First-principles data

Task: estimate the G0W0 with the Bethe-Salpeter equation (from r2SCAN) result for pyrochlore La2Hf2O7 (Fd-3m).
Answer: calculated optical gap by G0W0 and the Bethe-Salpeter equation 6.04 eV, energy of the lowest direct exciton by G0W0 and the Bethe-Salpeter equation 6.04 eV and calculated binding energy of the exciton that the optical gap counts 0.41 eV
Experiment gives La2Hf2O7 (Fd-3m) a band gap of 5.6 eV (film, photoconductivity).

Task: estimate the G0W0 with the Bethe-Salpeter equation (from r2SCAN) result for hexagonal Li2O2.
Answer: calculated optical gap by G0W0 and the Bethe-Salpeter equation 4.18 eV and energy of the lowest direct exciton by G0W0 and the Bethe-Salpeter equation 4.18 eV
When it is measured, the optical gap is 3.0 eV (powder, 295 K, UV/Vis diffuse reflectance).

Q: What does G0W0 with the Wannier-Mott model (from r2SCAN) give for La2Te2S (Pnma) (remark: with the binding by the Wannier-Mott model)?
A: The calculated optical gap by G0W0 and the Bethe-Salpeter equation is 0.90 eV and the energy of the lowest direct exciton by G0W0 and the Bethe-Salpeter equation is 0.90 eV.

Task: estimate the G0W0 with the Wannier-Mott model (from r2SCAN) result for zinc-blende BP (F-43m) (remark: estimated for the indirect exciton, with the direct one at 4.49 eV, and with the binding by the Wannier-Mott model).
Answer: calculated optical gap by G0W0 and the Bethe-Salpeter equation 2.11 eV
When BP (F-43m) is measured, the band gap is 2.1 eV (zincblende, 300 K).

Q: What does G0W0 with the Bethe-Salpeter equation (from r2SCAN) give for ZrGe2O6 (P-31m, no. 162) (remark: estimated for the indirect exciton, with the direct one at 5.38 eV)?
A: The calculated optical gap by G0W0 and the Bethe-Salpeter equation is 5.16 eV.

Task: estimate the G0W0 with the Bethe-Salpeter equation (from r2SCAN) result for YInAs2O8 (I-4m2, no. 119).
Answer: calculated optical gap by G0W0 and the Bethe-Salpeter equation 4.92 eV, energy of the lowest direct exciton by G0W0 and the Bethe-Salpeter equation 4.94 eV and calculated binding energy of the exciton that the optical gap counts 0.40 eV

Q: What does G0W0 with the Bethe-Salpeter equation (from r2SCAN) give for GaOF (P41212)?
A: The calculated optical gap by G0W0 and the Bethe-Salpeter equation is 5.79 eV, the energy of the lowest direct exciton by G0W0 and the Bethe-Salpeter equation is 5.79 eV and the calculated binding energy of the exciton that the optical gap counts is 0.53 eV.

Task: estimate the G0W0 with the Bethe-Salpeter equation (from r2SCAN) result for WMgSrBaO6 (F-43m, no. 216).
Answer: calculated optical gap by G0W0 and the Bethe-Salpeter equation 3.73 eV, energy of the lowest direct exciton by G0W0 and the Bethe-Salpeter equation 3.80 eV and calculated binding energy of the exciton that the optical gap counts 1.10 eV

Task: estimate the G0W0 with the Wannier-Mott model (from r2SCAN) result for ZnTa2N4 (Fd-3m) (remark: with the binding by the Wannier-Mott model).
Answer: calculated optical gap by G0W0 and the Bethe-Salpeter equation 1.09 eV

Task: estimate the G0W0 with the Wannier-Mott model (from r2SCAN) result for Zn2SrN2 (P-3m1, no. 164) (remark: with the binding by the Wannier-Mott model).
Answer: calculated optical gap by G0W0 and the Bethe-Salpeter equation 1.63 eV
Measurements on it find a band gap of 1.6 eV (powder).

Task: estimate the G0W0 with the Wannier-Mott model (from r2SCAN) result for CaB2C2 (I4/mcm, no. 140) (remark: estimated for the indirect exciton, with the direct one at 1.57 eV, and with the binding by the Wannier-Mott model).
Answer: calculated optical gap by G0W0 and the Bethe-Salpeter equation 0.98 eV

Q: What does G0W0 with the Wannier-Mott model (from r2SCAN) give for AlCdSbTe (R3m, no. 160) (remark: with the binding by the Wannier-Mott model)?
A: The calculated optical gap by G0W0 and the Bethe-Salpeter equation is 1.92 eV and the energy of the lowest direct exciton by G0W0 and the Bethe-Salpeter equation is 1.92 eV.

Q: What does G0W0 with the Bethe-Salpeter equation (from r2SCAN) give for Cs2Mo3O10 (C2/c)?
A: The calculated optical gap by G0W0 and the Bethe-Salpeter equation is 3.59 eV, the energy of the lowest direct exciton by G0W0 and the Bethe-Salpeter equation is 3.67 eV and the calculated binding energy of the exciton that the optical gap counts is 2.33 eV.

Task: estimate the G0W0 with the Wannier-Mott model (from r2SCAN) result for CdMg2Se3 (Cc, no. 9) (remark: with the binding by the Wannier-Mott model).
Answer: calculated optical gap by G0W0 and the Bethe-Salpeter equation 3.43 eV and energy of the lowest direct exciton by G0W0 and the Bethe-Salpeter equation 3.43 eV

Task: estimate the G0W0 with the Bethe-Salpeter equation (from r2SCAN) result for GeSeS (I212121, no. 24) (remark: estimated for the indirect exciton, with the direct one at 3.20 eV).
Answer: calculated optical gap by G0W0 and the Bethe-Salpeter equation 3.05 eV

Task: estimate the G0W0 with the Bethe-Salpeter equation (from r2SCAN) result for scheelite-type CaMoO4 (I41/a).
Answer: calculated optical gap by G0W0 and the Bethe-Salpeter equation 4.34 eV, energy of the lowest direct exciton by G0W0 and the Bethe-Salpeter equation 4.34 eV and calculated binding energy of the exciton that the optical gap counts 1.37 eV
In experiments on it, the band gap is 4.5 eV (tetragonal scheelite, single crystal, optical absorption).